DFT results

formula	space group	functional	remark	result	measured
BaRu2O6	P-31m	r²SCAN+rVV10	-	mass density 5.45 g/cm3; ΔE vs. competing phases -17 meV atom⁻¹; cohesive energy 5.33 eV/atom	-
Cd(VO)₂(PO₄)₂	P2₁/c, #14	r²SCAN+U	the magnetic order is undecided	total magnetic moment per atom 0.13 μB/atom	-
Ba₂Pt₉Ag₂Cd₆	R3̄m, #166	DFT (r2SCAN)	-	V/N 19.7 Å^3/atom	-
V₃CN	P1, #1	DFT (r2SCAN)	-	total magnetic moment per atom 0.00 μB/atom	-
HfWO4	P21/c	DFT (r2SCAN)	-	heat of formation -2.78 eV/atom	-
Ca₂Fe₂O₅	P4mm, #99	r²SCAN+U	-	heat of formation -2.36 eV/atom	Ca2Fe2O5 (Pnma): formation enthalpy = -2133.8 kJ/mol, or -2.4573 eV/atom (298 K)
BaReO₃N	P4₁, #76	hybrid DFT (HSE06)	-	calculated min. direct gap 4.71 eV; bandgap calculated with spin–orbit coupling (SOC) 4.67 eV; mass density 6.21 g/cm3	-
LuOBr	Pmmn	r²SCAN+rVV10	-	V/N 22.4 Å^3/atom	LuOBr (P4/nmm): volume = 19.73 Å³/atom (293 K, diffraction)